Computed values

Task: estimate the PET-OMat-S (machine-learned potential) result for Al2BInP4 (space group No. 156).
Answer: V/N 19.8 A^3/atom

Task: estimate the PBE+D3(BJ) result for Sr3Fe2O5Br2 (space group I4/mmm) (+1.5% biaxial strain in the (001) plane) (remark: not the ground state).
Answer: magnetization M 0.66 μB/atom

Task: estimate the MACE-MPA-0 (machine-learned potential) result for GeSi5Sn2 (space group No. 156).
Answer: V/N 24.4 A^3/atom

Q: What does PET-MAD-S 1.6 (machine-learned potential) give for CuHV2O6 (space group R3) (remark: without LO-TO splitting)?
A: The highest-frequency Γ mode without LO–TO splitting is 1253 1/cm.

Q: What does LAK give for the titanium niobium silicide TiNbSi2 (space group No. 65)?
A: The average DOS within approximately ±0.2 eV of the Fermi level is 0.438 states/eV per atom.

Q: What does MACE-MPA-0 (machine-learned potential) give for Ta2Nb2Mo2C3 (space group C2/m) (-3% biaxial strain in the (001) plane)?
A: The strain energy E_s is 38.89 meV atom⁻¹ and the mean in-plane stress σ_∥ (positive = tensile) is -15.76 GPa.

Q: What does PBEsol give for a two-dimensional structure of molybdenum telluride MoTe2?
A: The calculated electronic band gap is 1.21 eV.

Task: estimate the PBEsol result for EuLaO8P2 (space group No. 119) (+2% (110) biaxial strain).
Answer: average DOS within approximately ±0.4 eV of the Fermi level 0.724 states/eV per atom, near-E_F spin polarization 91.92 %, highest spin moment of any atom 6.041 μ_B, strain energy E_s 4.287 meV atom⁻¹ and mean in-plane stress σ_∥ (positive = tensile) 2.718 GPa

Q: What does LDA give for a two-dimensional structure of BiSb5Sn3Te12 (remark: doubtful: it includes the strain energy of another functional's geometry)?
A: The formation energy per atom is -0.11 eV per atom.

Q: What does r²SCAN give for the yttrium lutetium oxide YLuO3 (space group No. 167)?
A: The m_e* is 0.49 m_0.

Task: estimate the RPBE result for F3KMg fluoroperovskite (+2.4% (001) biaxial strain).
Answer: calculated lowest direct bandgap 7.397 eV

Q: What does PBEsol give for Zr3HfSe8 (space group P-4m2)?
A: The crystal density is 6.470 g/cm^3, the mean NN distance is 2.668 Å, the unit-cell edge length a is 4.583 Å, the unit-cell edge length c is 13.24 Å and the average distance from the Se site to its 2 nearest neighbors is 2.668 Å.

Task: estimate the r²SCAN result for the zirconium tungsten nitride ZrW2N3 (space group No. 164).
Answer: average DOS within approximately ±0.2 eV of the Fermi level 0.400 states/eV per atom

Q: What does PBEsol give for β1-NiZn (+3% biaxial strain parallel to (001), zero out-of-plane strain)?
A: The average DOS within approximately ±0.2 eV of the Fermi level is 0.393 states/eV per atom, the average electron speed at the Fermi level is 5.951 10⁵ m/s, the strain energy E_s is 21.60 meV atom⁻¹ and the mean in-plane stress σ_∥ (positive = tensile) is 9.875 GPa.

Task: estimate the PBE result for Hf2ZrTiO8 (space group P-42m).
Answer: calculated electronic band gap 3.46 eV

Q: What does PBE+D3(BJ) give for Al2SSe (space group No. 187) (at a pressure of 2 GPa)?
A: The relative volume change is -5.294 %.

Q: What does PET-OMat-S (machine-learned potential) give for the lanthanum cobalt aluminum arsenide La2Co2AlAs (space group No. 99)?
A: The elastic stiffness coefficient c44 is 13.36 GPa.

Task: estimate the MACE-MPA-0 (machine-learned potential) result for Ti4IrAu3 (space group P4/mmm) (remark: without LO-TO splitting).
Answer: highest-frequency Γ mode without LO–TO splitting 228 1/cm

Experiment gives Pd (Fm-3m) a volume of 14.75 Å³/atom (diffraction).
Q: What does PBEsol give for hcp Pd (space group P63/mmc)?
A: The V/N is 14.6 A^3/atom.

Task: estimate the vdW-DF-cx result for Ge3Ni3RuSi (space group No. 6).
Answer: calculated electronic band gap 0.00 eV

Q: What does PET-OMat-S (machine-learned potential) give for Ge4SSeTe2 (space group C2/m)?
A: The V/N is 24.2 A^3/atom.

Task: estimate the optB86b-vdW result for the sodium arsenide Na3As (space group No. 194).
Answer: frequency of the lowest Γ-point optical mode (negative values denote imaginary frequencies) 57.78 1/cm

Task: estimate the PBEsol result for HfSi5N8 (space group Pm).
Answer: minimum first-shell coordination distance d_min of N 1.689 Å and longest N–neighbour distance in the first coordination sphere 1.816 Å

In the lab, O3RuSr (Pnma) shows an ordered moment of 1.4 μB (for Ru, at a low temperature, by neutron diffraction, on a powder).
Task: estimate the LDA result for tetragonal perovskite O3RuSr (space group No. 140) (+1.6% (001) biaxial strain).
Answer: average DOS within approximately ±0.2 eV of the Fermi level 0.791 states/eV per atom, near-E_F spin polarization -15.38 % and highest spin moment of any atom 0.662 μ_B